Calculated properties

According to PW91, AgLaO2 in P6_3/mmc has a calculated band gap of 2.89 eV.
According to SevenNet-l3i5 (machine-learned potential), Cu2NNi2 in P4/mmm (+1.6% [110] uniaxial strain) has an energy relative to the unstrained cell of 0.655 meV/atom and a uniaxial stress, positive in tension of 1.218 GPa.
According to GFN1-xTB (tight binding), ordered Mg0.5Zn0.5Ga2O4 in F-43m (remark: without LO-TO splitting) has a highest zone-center phonon of 523 cm⁻¹.
According to r²SCAN, ordered Cd0.25Hg0.75S0.75Se0.25 in Amm2 has a bulk modulus of 56 GPa.
At the LDA (VWN) level, Pt2Ru3 in P-3m1 (at the lattice parameters of Ru3Ni2) shows a density of states within about 0.2 eV of the Fermi level of 1.122 states/eV per atom.
According to GW (G0W0 from PBE), marcasite-type As2Ru (+1.5% [010] uniaxial strain) has a calculated band gap of 0.77 eV. Measurements on unstrained As2Ru (Pnnm) find a band gap of 0.69 eV (powder, temperature-dependent resistivity).
According to PBE+D3(BJ), ordered MoS0.75Se1.25 in Pm (-1% [100] uniaxial strain) (remark: doubtful) has an electron effective mass of 0.56 electron masses.
At the TPSS level, zinc-blende SiGe in F-43m (+5.4% shear strain between [110] and [001]) shows an energy relative to the unstrained cell of 13.68 meV/atom and a shear stress of 3.712 GPa.
At the PBEsol level, luzonite Ga3AlAs4 in P-43m shows a calculated smallest direct gap of 0.734 eV. In experiments on Ga0.75Al0.25As (alloy, F-43m), the band gap is 1.81 eV (film, 300 K, direct, reflectivity).
According to PW91, AlGa2LuO6 in R3 (remark: doubtful: it includes the strain energy of another functional's geometry) has a formation energy of -2.50 eV per atom.
According to HSE06@PBE, a sheet of PbBr2 (+1.2% biaxial strain in its plane) has an ionization energy of 7.48 eV.
At the MACE-MPA-0 (machine-learned potential) level, In2O2Te in I4/mmm (remark: without LO-TO splitting) shows a highest zone-center phonon of 505 cm⁻¹.